DFT results

rhombohedral Li8GeO6 (R-3, no. 148) by r²SCAN -> magnetic moment per atom 0.0 μB per atom
Zr4OCl4 (R-3m) by r2SCAN+D4 -> V/N 21 A^3/atom
tetragonal Zr2Ge (I4/mcm, no. 140) by r²SCAN -> V/N 20 A^3/atom
cubic Cs2GeF6 (Fm-3m, no. 225) by PBE0 -> theoretical direct band gap 9.40 eV, density 3.96 g/cm^3, energy relative to competing phases -68 meV/atom; vs experimental value: density 4.1 g/cm³ (I1_1)
tetragonal AuVO4 (P42/m, no. 84) by GGA-PBE -> theoretical direct band gap 0.57 eV
Heusler Co2FeGa by GGA-PBE -> heat of formation -0.2 eV per atom; vs experimental value: formation enthalpy -103.2 kJ/mol (powder, 298 K, high-temperature direct synthesis calorimetry)
HfF4 (I4/mmm) by GGA-PBE -> magnetic moment per atom 0.0 μB per atom
cubic perovskite KMgBr3 by G0W0 from r2SCAN, before the exciton -> theoretical Eg (G0W0, no excitonic correction) 5.87 eV
cubic BaZrO3 by HSE -> theoretical direct band gap 4.98 eV; vs experimental value: smallest direct gap 4.89 eV (cubic perovskite, UV-visible transmittance)
tetragonal Pr2Ti2O5S2 (I4/mmm, no. 139) by r²SCAN -> density 4.96 g/cm^3, energy relative to competing phases -17 meV/atom
LiZnAuO2 (R3m) by r2SCAN+rVV10 -> V/N 12 A^3/atom
tetragonal CsAgCl2 by rev-vdW-DF2 -> heat of formation -1.4 eV per atom